Simulation summary

Task: estimate the PBEsol result for MgHg2Zn2Se5 in I-4m2 (remark: without LO-TO splitting).
Answer: maximum zone-center phonon frequency (no LO-TO splitting) 310 cm-1

Q: What does MEAM (force field) give for hexagonal close-packed titanium (remark: without LO-TO splitting)?
A: The maximum zone-center phonon frequency (no LO-TO splitting) is 257 cm-1.

Q: What does PET-MAD-S 1.6 (machine-learned potential) give for trigonal CsF6TlZr in P312 (remark: without LO-TO splitting)?
A: The maximum zone-center phonon frequency (no LO-TO splitting) is 557 cm-1.

Task: estimate the SevenNet-l3i5+D3(BJ) (machine-learned potential) result for rhombohedral ClFGdI in R3m (remark: without LO-TO splitting).
Answer: maximum zone-center phonon frequency (no LO-TO splitting) 302 cm-1

Q: What does r2SCAN give for monoclinic CsH4P2Rb in Pm (remark: without LO-TO splitting)?
A: The maximum zone-center phonon frequency (no LO-TO splitting) is 2334 cm-1.

Task: estimate the r2SCAN result for trigonal C6Hf5Nb in P-3m1 (remark: without LO-TO splitting).
Answer: maximum zone-center phonon frequency (no LO-TO splitting) 710 cm-1

Q: What does PBEsol give for Mg2KGaS4 in I-42m (remark: without LO-TO splitting)?
A: The maximum zone-center phonon frequency (no LO-TO splitting) is 358 cm-1.

Q: What does PET-OMAD-S (machine-learned potential) give for rhombohedral GaSiTa2 in R3m (remark: doubtful: it relaxed to a cell whose proportions differ from the given one's by over 8%; without LO-TO splitting)?
A: The maximum zone-center phonon frequency (no LO-TO splitting) is 458 cm-1.

Q: What does HSE06 give for phi-AgIn2 in I4/mcm (remark: without LO-TO splitting)?
A: The maximum zone-center phonon frequency (no LO-TO splitting) is 175 cm-1.

Q: What does PBEsol give for rhombohedral N6Ta3TiV2 in R32 (remark: without LO-TO splitting)?
A: The maximum zone-center phonon frequency (no LO-TO splitting) is 695 cm-1.

Q: What does PET-OMat-S (machine-learned potential) give for monoclinic Ag4CaIn2Sr5 in C2/m (remark: without LO-TO splitting)?
A: The maximum zone-center phonon frequency (no LO-TO splitting) is 158 cm-1.

Task: estimate the r2SCAN+D3(BJ)-ATM result for orthorhombic Ag2F5In in Immm (remark: without LO-TO splitting).
Answer: maximum zone-center phonon frequency (no LO-TO splitting) 577 cm-1

Task: estimate the r2SCAN result for tetragonal CoZr5 in P4/mmm (+3% shear deformation between [100] and [001]) (remark: without LO-TO splitting).
Answer: maximum zone-center phonon frequency (no LO-TO splitting) 206 cm-1

Task: estimate the r2SCAN result for tetragonal Be2SSe in I-42d (under 5 GPa) (remark: without LO-TO splitting).
Answer: maximum zone-center phonon frequency (no LO-TO splitting) 667 cm-1

Q: What does WC give for hexagonal zinc telluride in P6422 (ε_biax = -2.4% in the (11-20) plane) (remark: without LO-TO splitting)?
A: The maximum zone-center phonon frequency (no LO-TO splitting) is 235 cm-1.
As measured, unstrained ZnTe (zinc blende, F-43m) has a highest zone-centre phonon of 177 cm⁻¹ (single crystal, 300 K, off-resonance Raman).

Q: What does HSE06 give for tetragonal PtRu in P4/mmm (at the lattice parameters of FePt) (remark: without LO-TO splitting)?
A: The maximum zone-center phonon frequency (no LO-TO splitting) is 208 cm-1.